Q: What does rVV10 give for Cd3GeI8 (R-3m, No. 166) (biaxial ε_∥ = +0.5%, (0001) plane)?
A: The calculated energy band gap is 1.5 eV.

Q: What does r²SCAN give for Cr2Ta (Fd-3m, No. 227) (uniaxially strained by -2% along [111]) (remark: without LO-TO splitting)?
A: The top zone-centre optical mode is 421 cm⁻¹.

Task: estimate the revPBE0 result for CdZn2HgTe4 (Pm, No. 6).
Answer: calculated energy band gap 1.9 eV

Task: estimate the r2SCAN+D3(BJ) result for lithium tantalate (LiTaO3) (P-1, No. 2).
Answer: static relative permittivity 13
Experiment gives LiTaO3 (R3c) a static permittivity of 47 (298 K).

Task: estimate the GGA-PBEsol result for gallium antimonide (GaSb) (biaxial ε_∥ = +3%, (110) plane).
Answer: lowest optical phonon frequency at Γ (imaginary shown as negative) 201.4 cm⁻¹, lattice thermal conductivity at 300 K, averaged over x, y and z 24.34 W/m·K and average lattice thermal conductivity of the isotopically pure crystal at 300 K 24.84 W/m·K
In the lab, unstrained GaSb (cubic, F-43m) shows a thermal conductivity of 0.33 W/(cm K) (300 K).

Q: What does r2SCAN+D4 give for AgBSSe (I212121)?
A: The volume per atom is 17 Å³ per atom.

Q: What does GGA-PBEsol give for Al5InAs3Sb3 (P3m1, No. 156) (biaxial ε_∥ = -0.5%, (11-20) plane)?
A: The strain energy E_s is 0.500 meV atom⁻¹ and the average in-plane stress (tensile positive) is -0.599 GPa.

Task: estimate the GGA-PBEsol result for LuInN2 (I41/amd).
Answer: G_VRH 108.9 GPa, E_Hill 271.6 GPa, C11 301.7 GPa, C12 95.66 GPa and C13 126.1 GPa

Q: What does r²SCAN give for Ga2Al3P2Bi3 (R3m, No. 160)?
A: The ρ_calc is 5.597 g/cm3, the avg. NN distance r_NN is 2.518 Å, the lattice parameter a is 4.227 Å, the cell length c is 52.30 Å and the avg. NN distance at the Bi site (4 neighbors) is 2.681 Å.

Task: estimate the TM result for Ga7NP6 (I-4m2, No. 119).
Answer: calculated lowest direct bandgap 0.982 eV

Task: estimate the HSE06 result for Hf3Ge3N8 (R-3m).
Answer: calculated energy band gap 2.5 eV

Task: estimate the HSE06 result for PbGe8Si3 (P3m1).
Answer: calculated energy band gap 0.0 eV

Q: What does r²SCAN give for CdMgSe2 (P-4m2, No. 115) (remark: without LO-TO splitting)?
A: The top zone-centre optical mode is 314 cm⁻¹.

Task: estimate the DD-r2SCANH result for Cd2InTlF4Cl2 (I4mm, No. 107) (under 4 GPa pressure).
Answer: calculated energy band gap 3.7 eV

Q: What does r²SCAN give for Al4SrBaS4Se4 (C222, No. 21)?
A: The volume per atom is 27 Å³ per atom.

Task: estimate the r2SCAN+D3(BJ) result for SnBaSeO6 (P312, No. 149) (remark: doubtful).
Answer: reciprocal of the direction-averaged inverse hole effective mass 6.706 m_0

Q: What does GGA-PBEsol give for TaGeSi (C2/m, No. 12) (remark: doubtful)?
A: The orientationally averaged unscreened plasma frequency is 5.553 eV.

Q: What does PET-OMAD-S (machine-learned potential) give for zirconium germanate (ZrGeO4) (I41/a, No. 88) (biaxial ε_∥ = +1.6%, (100) plane)?
A: The volume per atom is 11 Å³ per atom.
When unstrained ZrGeO4 (I41/a) is measured, the volume is 10.41 Å³/atom (diffraction).

Task: estimate the MACE-MPA-0 (machine-learned potential) result for Ti6In2ON (Fm-3m).
Answer: polycrystalline transverse sound velocity 3.362 km s⁻¹ and Debye temperature from elastic wave velocities 453.2 K

Task: estimate the LC-ωPBE result for zinc-blende SiGe.
Answer: volume per atom 20 Å³ per atom

Q: What does HSE06 give for Zn4AgInLa6 (I4/mmm, No. 139) (uniaxially strained by +2.4% along [001])?
A: The electronic density of states near the Fermi level (within about 0.4 eV) is 0.809 states/eV per atom.

Q: What does GGA-PBEsol give for InAu5Ag (Cm, No. 8)?
A: The compression modulus is 147 GPa.

Q: What does r²SCAN give for Pd2ScMg2 (C2/m, No. 12) (+1.6% [001] uniaxial strain, lateral dimensions fixed)?
A: The electronic density of states near the Fermi level (within about 0.2 eV) is 0.498 states/eV per atom, the strain energy E_s is 1.774 meV atom⁻¹ and the uniaxial stress σ (positive in tension) is 1.753 GPa.

Q: What does r²SCAN give for K2Li2TiTe4 (C222) (remark: without LO-TO splitting)?
A: The top zone-centre optical mode is 383 cm⁻¹.